DFT results

CaSnO3 [Pnma]
functional: vdW-DF2
bulk modulus: 130 GPa
expt.: bulk modulus = 167.2 GPa (powder, ultrasonic interferometry)

Fe3Al2Si4 (iron aluminum silicide) [Cmcm, #63]
functional: rev-vdW-DF2
net magnetic moment: 0.00 μB per atom

rock salt EuS [Fm-3m, #225]
functional: r2SCAN+D4
net magnetic moment: 3.50 μB per atom
expt.: saturation moment per atom = 3.45 μB (extrapolated to 0 K)

orthorhombic CrB, on the r2SCAN structure
functional: RPA
cohesive energy: 5.09 eV per atom

Cr5Si3 [I4/mcm]
functional: DFT (r2SCAN)
lattice constant a: 9.175 Å
lattice constant c: 4.640 Å
expt.: a = 9.17, c = 4.636 Å (diffraction)

demicheleite-(Br) (BiSBr), on the r2SCAN+rVV10 structure
functional: PBEsol-1/2
computed band gap: 3.09 eV
expt.: band gap = 1.95 eV (experimental value quoted from Springer Materials)

Heusler GaFeCo2
functional: revPBE+D3
volume: 11.3 Å³ per atom
expt.: volume = 11.80 Å³/atom (diffraction)

monoclinic SnCu2S3, on the HSE06 structure
functional: r2SCAN with spin-orbit coupling
computed band gap: 0.00 eV

zircon-type ScPO4 [I41/amd]
functional: PBE+D3
volume: 10.6 Å³ per atom
expt.: volume = 10.43 Å³/atom (diffraction)

LiSrBO3 [P21/c], on the r2SCAN structure
functional: r2SCAN with independent particles and HSE06's gap, where absorption reaches 1 per μm
remark: by direct transitions alone, 0.89 eV above the indirect gap
computed optical gap: 7.12 eV
expt.: LiSrBO3 (P21/c): optical gap = 5.81 eV (powder, sol-gel phosphor host, Gd-doped samples studied, diffuse reflectance)

CsSnI3 (cesium tin iodide) [Pnma, #62]
functional: revPBE+D3
remark: it relaxed far from the starting structure
formation energy: -0.94 eV per atom

zircon VErO4
functional: r2SCANh
volume: 12.8 Å³ per atom
expt.: volume = 13.17 Å³/atom (diffraction)

CeTe3 (cerium telluride) [Cmcm, #63]
functional: MS2
remark: in its own antiferromagnetic order
net magnetic moment: 0.00 μB per atom

tetragonal zircon BiVO4 [I41/amd]
functional: HSE06+D3
lattice constant a: 7.240 Å
lattice constant c: 6.387 Å
expt.: a = 7.3, c = 6.457 Å (zircon)

YB6 (yttrium boride) [Pm-3m, #221]
functional: revPBE+D3
volume: 9.6 Å³ per atom

Mo3Sb7 [Im-3m]
functional: B3LYP
Debye temperature: 256 K
expt.: Debye temperature = 283 K (polycrystal, calorimetric, relaxation calorimetry)

K2O2 (potassium oxide) [Cmce, #64]
functional: DFT (PBEsol)
formation energy: -1.11 eV per atom
expt.: formation enthalpy = -494.1 kJ/mol (298.15 K)

rock-salt AgCl [Fm-3m]
functional: r2SCANh
lattice constant a: 5.552 Å
expt.: a = 5.549 Å (chlorargyrite)

triclinic WCuO4
functional: r2SCAN+D3
spin moment of Cu: 0.68 μB
expt.: ordered moment = 0.67 μB (for Cu)

OsTe2 [Pa-3]
functional: r2SCAN+rVV10
cohesive energy: 4.68 eV per atom

Na6Si3OS8 [P2_1/c, #14]
functional: hybrid DFT (HSE06)
volume: 22.4 Å³ per atom

D022 Al3Ta
functional: r2SCANh
formation energy: -0.41 eV per atom
expt.: formation enthalpy = -26.1 kcal/mol (298 K)

Ni2Mo3O8 (nickel molybdenum oxide) [P6_3mc, #186]
functional: DFT (PBEsol)
net magnetic moment: 0.00 μB per atom

HgSb4S8 [C2/c], on the r2SCAN+rVV10 structure
functional: hybrid DFT (HSE06)
computed least direct gap: 1.85 eV